Calculated properties

PBEsol predicts that a Ga2MnTi(110) slab (Pmmm, orthorhombic) (slab thickness = 4.4 Å) has a density of states within about 0.2 eV of the Fermi energy of 0.972 states/eV per atom, a spin polarization P close to the Fermi level of -32.12 % and a maximum atom-resolved spin moment of 2.977 μB. PBE gives WGe (P213, cubic) an enthalpy of formation of 0.12 eV atom⁻¹. PBEsol gives VScCaSrO6 (I-4, tetragonal) an enthalpy of formation of -3.07 eV atom⁻¹. optB88-vdW gives Sn4S7Se (Pm) a mh* (harmonic average over directions) of 0.735 m_0. r²SCAN predicts that an Al atom occupying a Hg lattice site in ZnHg2Te3 (C2, monoclinic) (1/8 substitution) (remark: doubtful: it includes the strain energy of another functional's geometry) has an energy of substitution of 0.16 eV. r2SCAN+rVV10 gives a (001)-oriented film of ThSb (film thickness ~13 Å) a density of states within about 0.2 eV of the Fermi energy of 0.675 states/eV per atom. r²SCAN predicts that the (010) surface of IrGe (Pnma) (7.1 Å film) has a work function of 4.75 eV. PBE gives TiRuO4 (P-421m) an enthalpy of formation of -2.00 eV atom⁻¹. PBE+D3(BJ) gives a 2D sheet of Sb4S3SeTe2 (Pm, monoclinic) (3L) an average distance from each atom to its closest neighbor of 2.782 angstrom, a vertical height h between the lowest and highest atoms of 25.97 angstrom and an average interlayer spacing of 9.498 angstrom. PBE predicts that Ga3In2AlSb6 (C222, orthorhombic) has a V/N of 26.0 Å³ per atom. r²SCAN predicts that N substituting for C (site 3 of 5) in SnSi4C5 (R3m) (20% N) (remark: doubtful) has a cell spin magnetic moment of 0.235 μB and a maximum atom-resolved spin moment of 0.061 μB. r²SCAN predicts that a BiLiMg(110) slab (F-43m, cubic) (slab thickness = 4.6 Å) (remark: doubtful: the cells may differ in a second way, such as a distortion that only some of them made, so their differences needn't come from the stated change) has an EA of 2.94 eV. LDA gives a VRuO4(010) slab (Cmmm, orthorhombic) (slab thickness = 6.6 Å) a density of states within about 0.2 eV of the Fermi energy of 0.691 states/eV per atom. RPBE gives a Bi atom occupying a Zr lattice site (site 1 of 2) in ordered Hf0.25Zr0.75O2 (Pmm2, orthorhombic) (1/6 substitution) a calculated maximum gap around the Fermi energy of 3.261 eV and a calculated occupied-unoccupied gap of 0.000 eV. r2SCAN+D3(BJ) predicts that a 2D sheet of TaHfSSe3 (Cm, monoclinic) (1L nanosheet) has a calculated VBM–CBM gap of 0.00 eV. PBE predicts that ordered Ta0.5Nb0.5C (P4/mmm, tetragonal) (remark: doubtful: it includes the strain energy of another functional's geometry) has an enthalpy of formation of -0.64 eV atom⁻¹. rev-vdW-DF2 gives a (001) film of PbS (about 12 Å thick, with Cd for the outermost Pb) a VBM depth below vacuum of 5.02 eV. PBEsol gives a 2D sheet of Bi4Sb2Se9 an EA of 5.02 eV. Experiment gives bulk InCuTe2 (I-42d) a band gap of 0.95 eV. PBEsol predicts that an InCuTe2(110) slab (I-42d, tetragonal) (slab thickness = 6.5 Å) has a calculated minimum vertical band gap of 0.704 eV. PET-OMAD-S (machine-learned potential) predicts that GaIn5P6 (P31m, trigonal) has an enthalpy of formation of -0.23 eV atom⁻¹. rev-vdW-DF2 predicts that a 2D sheet of H4SnN2F2 (C2/m, monoclinic) (1L nanosheet) has an effective mass of electrons of 0.48 m_0. HSE06@PBE predicts that SrHBr (P4/nmm, tetragonal) has a calculated VBM–CBM gap of 5.00 eV. PBEsol predicts that a SnSi2(101) slab (I41/amd, tetragonal) (slab thickness 4.0 Å, H-passivated) has a VBM depth below vacuum of 4.70 eV. PBE gives a PbCa2O4(010) slab (Pbam, orthorhombic) (slab thickness = 19.8 Å) a VBM depth below vacuum of 5.12 eV.